First-principles data

vdW-DF-cx predicts that hexagonal BiClTe [P6_3mc] has a calculated band gap of 1.22 eV. In experiments on BiClTe (P63mc), the band gap is 0.77 eV (an absorption edge that doping may raise slightly, at 5 K, by infrared transmission, on thin flakes).